We ran r2SCAN+U on MgV3O7 in Pnma and found that its calculated minimum direct energy gap is 2.23 eV. When cubic Rb2KInF6 is calculated with DFT-r2SCAN, the high-frequency dielectric constant ε_∞ (r2SCAN) is 2.02. We ran Boltzmann equation in r2SCAN, with Hg's mass set to 65 on CuHg2AlS4 in I-4 (temperature: 300, mass of: Hg, mass: 65.0) and found that its wave-like tunneling fraction of the lattice thermal conductivity at 300 K from the Boltzmann transport equation in r2SCAN with the mass of one element altered is 9.79 %, its r2SCAN BTE 4ph share of heat-carrying phonon scattering at T = 300 K with mass substitution on one element is 31.2 %, its phonon MFP at 50% κ_L accumulation at 300 K from the r2SCAN BTE with the atomic mass of one element modified is 72.5 nm, its κ_ph,a (300 K, r2SCAN BTE, modified mass for one atomic species) is 1.64 W/mK, its phonon thermal conductivity along the b axis at T = 300 K from r²SCAN Boltzmann transport calculations with the mass of one atomic species modified is 1.64 W/mK and its κ_ph ∥ c (300 K, phonon BTE, DFT-r2SCAN, modified mass for one element) is 1.87 W/mK. When K3TaO4 in Fmm2 is calculated with DFT-HSE06, the formation enthalpy is -2.3 eV per atom. When wadeite (K2ZrSi3O9) is calculated with DFT-r2SCAN, the magnetic moment per atom is 0.0 Bohr magnetons per atom. When BaCaSn in Pnma (temperature: 300, bands: hse06, carriers: electrons, doping: 19) is calculated with r2SCAN's bands fitted to HSE06's (with spin-orbit coupling), the E_CBM − E_VBM of the bands used (HSE06+SOC) is 0.58 eV. When Ta4Co2N in Fd-3m is calculated with DFT-r2SCAN, the formation enthalpy is -0.6 eV per atom. We ran r2SCAN+rVV10 on RbIn in R-3m and found that its modulus of rigidity is 3 GPa and its Young's modulus (Y) is 9 GPa. In the lab, BiSbTeSe2 (tetradymite solid solution, R-3m) shows a band gap of 0.3 eV (77 K, scanning tunneling spectroscopy). We ran HSE06+D3 on BiSbTeSe2 in R3m and found that its calculated energy gap is 0.5 eV. We ran r2SCAN+U on NH4Cu(HSeO3)2Cl in Pnma and found that its calculated density is 3.14 g/cc and its formation energy ΔE_cp relative to the most competing phases is 45 meV atom⁻¹. Measurements on GaAs0.5Sb0.5 (alloy, F-43m) find a band gap of 0.81 eV. We ran G₀W₀@r2SCAN on chalcopyrite-ordered Ga2SbAs (start: r²SCAN) and found that its lowest direct QP gap from one-shot GW starting from r2SCAN is 1.19 eV and its ΔE_g (direct minus fundamental, G0W0 from r²SCAN) is 0.00 eV. When Sc5AsTe5 in C2/m is calculated with DFT-r2SCAN, the modulus of rigidity is 39 GPa and the Young's modulus (Y) is 95 GPa. We ran r2SCAN+rVV10 on HfTe in P4/nmm and found that its intraband plasma frequency for a-axis polarisation is 2.81 eV, its b-axis plasma frequency is 2.81 eV, its c-axis plasma frequency is 2.15 eV and its largest principal plasma frequency is 2.81 eV. When Sr3BiN in Pm-3m is calculated with DFT-HSE06, the frequency of the highest optical mode at Γ calculated with the HSE06 hybrid functional, neglecting LO–TO splitting is 235 1/cm, the Raman scattering efficiency of the strongest peak above 50 cm⁻¹ (HSE06) is 0.0 10⁻⁹ per cm and steradian and the HSE06 Raman efficiency summed over all non-longitudinal modes above 50 cm⁻¹ is 0.0 10⁻⁹ per cm and steradian. When ScZr2In in I4/mmm is calculated with DFT-r2SCAN, the highest magnetic moment on any atom is 0.26 μB, the μ_0M is 0.00 T, the abs((N_↑ − N_↓)/(N_↑ + N_↓)) at E_F is 0.00 % and the energetic preference for ferromagnetism over the lowest-lying alternative ordering is -14 meV per magnetic atom. We ran derived from AMSET without the carriers' screening of phonons (r2SCAN's bands fitted to HSE06's, with spin-orbit coupling), and from the phonons' Boltzmann equation (r2SCAN+rVV10) on Mg3HgTe4 in P-43m and found that its maximum p-type thermoelectric figure of merit at 900 K (κ_L scaled from 300 K) is 0.894. When Zn3V2O8 (Cmce) is measured, the density is 5000 kg/m³, or 5 g/cm³. We ran DFT-r2SCAN on α-trizinc divanadate and found that its calculated density is 4.91 g/cc, its formation energy ΔE_cp relative to the most competing phases is 0 meV atom⁻¹ and its atomization energy per atom is 4.96 eV per atom. We ran DFT-r2SCAN on Cu2SnSe2S in Cmc2_1 and found that its formation enthalpy is -0.4 eV per atom. When AgCu2TaS4 in P-42m is calculated with DFT-r2SCAN, the mean atomic volume is 23 Å^3/atom. When β-As2Te3 in R-3m is calculated with r2SCAN with spin-orbit coupling, the electronic band gap (r2SCAN meta-GGA, SOC included) is 0.24 eV. When Ca2ScSbO6 in P2_1/c is calculated with DFT-r2SCAN (remark: without LO-TO splitting), the highest Γ-point phonon frequency is 750 1/cm. We ran phonons alone in r2SCAN, at 300 K on ZrAuCd in P6_3/mmc and found that its electron λ_mfp (300 K, r2SCAN) is 5.3 nm. We ran r2SCAN+U on Ca2CrNbO6 in P2_1/c and found that its mean atomic volume is 11 Å^3/atom. When a (14-50)-oriented elemental sulfur surface in R-3 is calculated with r2SCAN+rVV10, the surface energy is 0.2 J/m^2.